First-principles data

crystal; symmetry; case; functional; remark; result; lab value
LiC6; Cmmm; -; PBEsol; -; electronic density of states near the Fermi level (within about 0.4 eV) 0.159 states/eV per atom; -
Cd2ZnSSe2 (100) surface; I-4m2, #119; 8.4-Å-thick slab; HSE06@PBE; -; calculated direct band gap 2.369 eV; -
NbSe2; P6_3/mmc, #194; free-standing 2D crystal, 3-layer stack; r²SCAN+D3(BJ)-ATM; -; cleavage energy Ecl 0.3 J/m^2; -
Fe2AsI; P-6m2, #187; -; PBE; doubtful: it includes the strain energy of another functional's geometry; formation energy per atom 0.2 eV per atom; -
ordered W0.5Mo0.5S1.25Se0.75; Cm, #8; free-standing 2D crystal, 1L nanosheet; PBE+D3(BJ); -; cleavage energy Ecl 0.5 J/m^2; -
GaP; -; -; PBE; -; frequency of the highest optical mode at Γ in the computed cell 348.4 cm⁻¹; -
BiSbTe3; C2/m, #12; free-standing 2D crystal, 1L nanosheet; LDA; doubtful: it includes the strain energy of another functional's geometry; formation energy per atom -0.1 eV per atom; -
BiSbSeTe2; C2/m; sheet, 1 layer; PET-OMAD-S+D3(BJ) (machine-learned potential); -; cleavage energy Ecl 0.7 J/m^2; -
In3PAsSb (010) surface; Imm2, #44; 8.9-Å-thick slab; PBE; -; calculated bandgap 0.6 eV; -
Pt3In7; Im-3m; Hg substituting for In (4-fold site), 3.57% Hg; PBEsol; -; "cell length a 9.447 Å; doped-site bond distance d_avg, averaged over the 4 nearest neighbours 2.826 Å; relative change in volume per atom -0.088 %"; -
ordered In0.5Ga0.5P; P3m1, #156; -; PET-OMat-S (machine-learned potential); -; volume per atom 24 Å³/atom; -
anticotunnite Na2S (010) surface; -; 10.8-Å-thick slab; r2SCAN; -; calculated direct band gap 2.377 eV; -
AlInGa4N6; Cm; -; SevenNet-l3i5+D3(BJ) (machine-learned potential); -; bulk elastic modulus 173 GPa; -
HfPdSi; -; (001) film, about 11 Å thick, with Pb for the outermost Si; r2SCAN; -; WF 4.0 eV; -
ZrO2 (100) surface; P4_2/nmc, #137; 9.0-Å-thick slab; PBEsol; -; electron affinity χ 2.1 eV; ZrO2 (phase not stated): electron affinity = 2.5 eV
ordered Ge0.5Sn0.5O2 (001) surface; P2_1/c, #14; 10.3-Å-thick slab; rigid-ion Morse (force field); -; surface energy γ 1.9 J/m^2; -
alpha-GeSe; Pnma; sheet, 4 layers; rev-vdW-DF2; -; "mean NN distance 2.570 Å; out-of-plane distance between the outermost atoms 19.16 Å; average interlayer spacing 5.518 Å"; -
PdZnAl4 (11-20) surface; R-3m, #166; 8.3-Å-thick slab; PET-MAD-S 1.6 (machine-learned potential); -; surface energy γ 1.3 J/m^2; -
CdBr2; -; substitutional indium impurity at the cadmium site (In_{Cd}) in a sheet, 1/12 substitution; HSE06; -; "calculated max. energy gap near EF 2.414 eV; calculated E_gap (HOMO-LUMO) 1.000 eV; net spin magnetisation per cell 1 μB; highest spin magnetic moment among all atomic sites 0.414 μB"; -
ordered In0.5Al1.5O3; Cm, #8; -; PBE+D3(BJ); -; calculated bandgap 3.0 eV; -
Bi3Sb3Se8S; -; sheet; LAK; -; me* 0.15 m_e; -
PbSnS2; Amm2; (010) surface, 8.2 Å film; PBEsol; -; surface energy γ 0.4 J/m^2; -
InGaZnO4; R3m, #160; -; HSE06+D3(BJ); -; calculated bandgap 3.0 eV; InGaZnO4 (R-3m): band gap = 3.27 eV (powder, optical gap)
GeSiN2O (010) surface; Cm, #8; 8.9-Å-thick slab; r2SCAN; doubtful: it includes the strain energy of another functional's geometry; surface energy γ 2.0 J/m^2; -
hexagonal Pd2Ge; P-62m, #189; -; PBEsol; -; formation energy per atom -0.6 eV per atom; -
BaLaAuSi3; Amm2; Bi substituting for Si (site 1 of 6), 1 in 12; r2SCAN; -; substitution energy 0.1 eV; -
ordered Na0.5Li0.5Ta0.5Nb0.5O3; C2, #5; neutral interstitial sodium (Na_{i}), relative to the pure elements, supercell of 30 atoms; SevenNet-l3i5 (machine-learned potential); -; defect formation enthalpy ΔHf -0.2 eV; -
ordered In0.8Ga0.2As0.4Sb0.6 (010) surface; Cm, #8; 6.7-Å-thick slab; r²SCAN+D3(BJ)-ATM; doubtful: it includes the strain energy of another functional's geometry; surface energy γ 0.6 J/m^2; -
Na2CdSi; F-43m; (110) surface, 9.9 Å film; PBEsol; doubtful: it includes the strain energy of another functional's geometry; surface energy γ 0.4 J/m^2; -
zinc-blende AlN (110) surface; -; 4.7-Å-thick slab; HSE06@PBE; -; IP 6.0 eV; AlN (P63mc): ionisation energy = 9.5 eV (air-exposed epitaxial film, unchanged after sputter and anneal, synchrotron ARUPS)
Ti6CN5 (010) surface; C2/m, #12; 13.6-Å-thick slab; optB88-vdW; -; WF 3.0 eV; -
K2ReI3Cl3; Fmm2, #42; -; AM05; doubtful: it includes the strain energy of another functional's geometry; formation energy per atom -0.9 eV per atom; -